Calculated properties

According to HSE12s, WGe2 (I4/mmm) (+2.4% biaxial strain in the (110) plane, other dimensions held) has a D(E) averaged from about 0.2 eV below to about 0.2 eV above EF of 0.147 states/eV per atom, an E_strain of 26.72 meV per atom and an average in-plane stress (σxx + σyy)/2 (tensile > 0) of 11.21 GPa.
According to rVV10, C4H6 (#12) (-2.25% (001) biaxial strain) has a cell volume per atom of 9 Å^3/atom.
According to r²SCAN, Nb6AgPd3 (#38) has a cell volume per atom of 17 Å^3/atom.
At the HSE level, Pd5Ag2Cu2Sn3 (#44) (under uniaxial strain of +2.4% in the [001] direction) shows a D(E) averaged from about 0.4 eV below to about 0.4 eV above EF of 0.291 states/eV per atom.
According to GGA-PBEsol, Fe3Co2 (#164) (-4.5% (0001) biaxial strain) has a D(E) averaged from about 0.2 eV below to about 0.2 eV above EF of 0.717 states/eV per atom, a spin polarization P close to the Fermi level of -36.15 %, a highest spin moment of any atom of 2.689 Bohr magnetons and an average in-plane stress (σxx + σyy)/2 (tensile > 0) of -15.69 GPa.
At the MACE-MPA-0 (machine-learned potential) level, CsGeBiI6 (#162) shows a bulk elastic modulus of 8 GPa.
At the GGA-PBEsol level, Ca2PbO3 (#164) shows a cell volume per atom of 15 Å^3/atom.
At the GGA-PBEsol level, Ru3PtNi2 (Pmma) shows a D(E) averaged from about 0.4 eV below to about 0.4 eV above EF of 1.449 states/eV per atom.
At the HSE level, WNi8 (I4/mmm) (+2.4% uniaxial strain along [100]) shows a calculated Eg of 0.0 eV.
According to r2SCAN+rVV10, W4Se3Te5 (Cm) has a cell volume per atom of 24 Å^3/atom.
At the GGA-PBEsol level, MgPbZn2Se4 (#121) shows an electron effective mass m* of 0.33 m0.
According to GGA-PBEsol, KTlZn2As2 (P-3m1) has an electron effective mass m* of 0.04 m0.
At the HISS level, Co2PtAl3 (#65) shows a D(E) averaged from about 0.2 eV below to about 0.2 eV above EF of 0.203 states/eV per atom.
At the HSE level, Pd5S (C2/m) shows a D(E) averaged from about 0.2 eV below to about 0.2 eV above EF of 0.433 states/eV per atom.
At the LDA level, Ga5N3As2 (#8) (remark: doubtful: it includes the strain energy of another functional's geometry) shows a ΔEf of -0.5 eV per atom.
According to r²SCAN, YSc2Si4 (Immm) has a Debye temperature derived from elastic moduli of 535.3 K.
According to rev-vdW-DF2, VSCl (C2/m) has a cell volume per atom of 18 Å^3/atom.
According to rev-vdW-DF2, Hf2MoSe6 (C2/m) has a D(E) averaged from about 0.2 eV below to about 0.2 eV above EF of 0.556 states/eV per atom, a spin polarization P close to the Fermi level of 9.17 % and a highest spin moment of any atom of 0.632 Bohr magnetons.
According to PET-MAD-S 1.6 (machine-learned potential), MgSc2Se2Te2 (C2) (on the lattice of MgAl2Se2Te2) has a bulk elastic modulus of 39 GPa.
According to LDA, C9H4BrN3S2 (#14) (remark: doubtful: it includes the strain energy of another functional's geometry) has a ΔEf of 0.1 eV per atom.
According to GGA-PBEsol, InAlO3 (#161) has a low-frequency dielectric constant of 13.
According to HSE, ScC2 (#15) has a cell volume per atom of 12 Å^3/atom.
According to LDA, MnCo2In3 (#123) has a magnetization M of 0.4 μ_B/atom.
At the HSE level, Al3BN2P2 (#156) (remark: doubtful: it includes the strain energy of another functional's geometry) shows a ΔEf of -0.7 eV per atom.
At the r2SCAN+D3(BJ) level, Hf3Te2 (#139) (-1.2% (001) biaxial strain) shows a D(E) averaged from about 0.2 eV below to about 0.2 eV above EF of 0.357 states/eV per atom, an E_strain of 4.897 meV per atom and an average in-plane stress (σxx + σyy)/2 (tensile > 0) of -2.883 GPa.
At the GGA-PBEsol level, Bi3SbS3 (#11) (+2% equibiaxial strain in (100), other strain components zero) shows an E_strain of 5.845 meV per atom and an average in-plane stress (σxx + σyy)/2 (tensile > 0) of 1.561 GPa.
According to r2SCAN+rVV10, MnIrPt6 (#139) (-1.2% (001) biaxial strain) has a calculated Eg of 0.0 eV.
At the r²SCAN level, RuCo3Ni3 (R3m) (+2.25% biaxial strain in the (0001) plane) shows a unit-cell parameter a of 2.584 Å, a lattice parameter c of 42.28 Å, a crystallographic density Dx of 9.251 g/cc, a mean nearest-neighbor separation of 2.482 Å, a smallest first-neighbour distance of nickel of 2.462 Å and a longest Ni–X distance (X = first-shell neighbor) of 2.584 Å.
At the HSE level, LiBi4Ta3O14 (#15) shows a calculated Eg of 4.4 eV. In experiments on it, the band gap is 3.5 eV (UV-visible spectra).
At the GGA-PBEsol level, Ba2CaRu3O9 (#166) (cell parameters taken from Ba2SrRu3O9) shows a calculated Eg of 0.0 eV.
At the PET-OMat-S (machine-learned potential) level, W2Ru7Co (#156) (remark: without LO-TO splitting) shows a highest optical phonon frequency at Γ of 248 cm-1.
According to Stillinger-Weber (force field), HgCd3Se2Te2 (#160) (-1% (10-10) biaxial strain) has a cell volume per atom of 30 Å^3/atom.